First-principles data

MgCdGeSiO6 (space group No. 146), (0001) in-plane biaxial strain of -3% by r2SCAN -> calculated smallest direct gap 4.371 eV
SrNbO2Se (space group P4/mmm) by PBE (remark: doubtful: it includes the strain energy of another functional's geometry) -> E_form -2.04 eV per atom
Sn2GeC (space group No. 6) by LDA -> DOS near EF (about ±0.4 eV) 0.308 states/eV per atom
MgZnTe2 (space group No. 156) by PBEsol -> mass density 4.696 g/cm³, nearest-neighbor distance averaged over all atoms 2.683 angstrom, unit cell dimension a 4.401 angstrom, average distance from the Mg site to its 4 nearest neighbors 2.754 angstrom
Mg2GeZnS4 (space group No. 99), +4.5% shear deformation between [100] and [001] by r2SCAN -> maximum first-shell bond length around germanium 2.787 angstrom
YSc2InN4 (space group No. 67) by PBE (remark: doubtful: it includes the strain energy of another functional's geometry) -> energy relative to the ordered I4/mmm structure -23.10 meV per atom
TlGaSSe (space group No. 187), uniaxial strain ∥ [1-100]: +2%, transverse dimensions constant by PBE+D3(BJ) -> strain energy Es 2.093 meV per atom, applied uniaxial stress (σ > 0 for tension) 1.389 GPa
IrCoSi2 (space group No. 31) by PBEsol -> average volume per atom 12.7 Å³/atom
FePb2TaO6 (space group No. 12) by PBEsol+U -> maximum local spin moment 4.306 μB; vs experiment: FePb2TaO6 (alloy, R3m): ordered moment = 3.08 μB (for Fe, 10 K, neutron powder diffraction)
In3Al2NP4 (space group R3m) by PET-OMAD-S (machine-learned potential) -> average volume per atom 21.2 Å³/atom
cubic spinel zinc indate by SevenNet-0 (machine-learned potential) -> isotropic aggregate VP 5.566 km s⁻¹, isotropic aggregate VS 2.730 km s⁻¹, θD^el 385.7 K
Ga3AlPAs3 (space group No. 160) by PBE+D4 -> CBM effective mass 0.07 m_0
RuCo (space group No. 12), +1.5% uniaxial deformation along [010] by PBE -> unit cell dimension a 9.348 angstrom, b lattice parameter 2.687 angstrom, cell parameter along the c axis 4.449 angstrom, mass density 10.76 g/cm³, nearest-neighbor distance averaged over all atoms 2.536 angstrom, shortest center-to-vertex distance in the Co coordination polyhedron 2.516 angstrom
Na2PdC2 (space group No. 164), under 2.5 GPa pressure by PBEsol -> CBM effective mass 0.20 m_0
marcasite-type ruthenium ditelluride, uniaxial strain ∥ [100]: +3.6%, transverse dimensions constant by PBE (remark: doubtful) -> strain energy Es 14.88 meV per atom
AgInBi (space group No. 44) by WC -> calculated Eg 0.00 eV